lead diselenide (PbSe2) (#136) / r2SCAN / mean atomic volume 31.0 Å³ per atom
HfScN2 (#123), SL with (m, n) = (1, 1) / PBEsol / mean atomic volume 11.2 Å³ per atom
Al2PAs (P-4m2), +2% biaxial strain in the (001) plane / PBE / mean atomic volume 22.7 Å³ per atom
γ-MoC (P-6m2) / PBE / mean atomic volume 10.4 Å³ per atom
C15 HfZn2 / r2SCAN / mean atomic volume 16.1 Å³ per atom [lab value: volume 16.34 Å³/atom (diffraction)]
Pd2CuIn (#156) / PBEsol / mean atomic volume 15.5 Å³ per atom
InGaN2 (#160), [0001] axis strained uniaxially by +1.5% / PBEsol / mean atomic volume 13.5 Å³ per atom
stishovite (silica), [110] axis strained uniaxially by +2% / BKS (force field) / mean atomic volume 7.7 Å³ per atom [lab value: unstrained SiO2 (P42/mnm): volume 7.75 Å³/atom (diffraction)]
Na2O (Fm-3m) / LAK / mean atomic volume 13.8 Å³ per atom [lab value: volume 14.25 Å³/atom (diffraction)]
LiAg (#129), SL with (m, n) = (4, 4) / r2SCAN / mean atomic volume 17.9 Å³ per atom [lab value: LiAg (Pm-3m): volume 15.90 Å³/atom (diffraction)]
NaNCO (R3m), at 7.5 GPa / PET-MAD-S 1.6 (machine-learned potential) / mean atomic volume 11.5 Å³ per atom [lab value: NaNCO (R3m) at ambient pressure: volume 13.93 Å³/atom (diffraction)]
hexagonal graphite (carbon), +1.2% biaxial strain parallel to (0001) / GFN1-xTB (tight binding) / mean atomic volume 8.7 Å³ per atom [lab value: unstrained C (P63/mmc): volume 8.82 Å³/atom (diffraction)]